| crystal | symmetry | system | functional | remark | result | experimental value |
|---|---|---|---|---|---|---|
| Ba2BO3Br | P321 | - | DSH | - | theoretical band gap 6.2 eV | - |
| Al₂InN₃ | P3̄m1, trigonal | - | r2SCAN meta-GGA | - | a 3.001 Å; c-axis lattice parameter 7.454 Å; mass density 6.021 g/cm^3; ⟨dNN⟩ 2.096 Å; shortest In–X distance (X in the first shell) 2.268 Å; longest In–neighbour distance in the first coordination sphere 2.268 Å | - |
| HfPdIn | P63/mmc | - | DFT (PBEsol) | without LO-TO splitting | highest optical phonon frequency at Γ 195 cm-1 | - |
| Ag₂F₆Sn | P3̄1m, trigonal | - | r2SCAN+D3(BJ)-ATM | - | volume 15 Å³ per atom | - |
| CsF₅FrRh | Pmmm, orthorhombic | - | HSE06 hybrid DFT | - | electron effective mass 0.73 m_0 | - |
| Ni₂Rh₃ | C2/m, monoclinic | - | HSE06 hybrid DFT | - | theoretical band gap 0.0 eV | - |
| H4NF | P63mc | at 12 GPa | PET-OMat-S+D3(BJ) (machine-learned potential) | - | volume 7 Å³ per atom | H4NF (P63mc) at ambient pressure: volume 10.17 Å³/atom (diffraction) |
| Ir₂NiPt | I4̄m2, tetragonal | +0.75% biaxial strain in the (001) plane | r2SCAN meta-GGA | without LO-TO splitting | highest optical phonon frequency at Γ 220 cm-1 | - |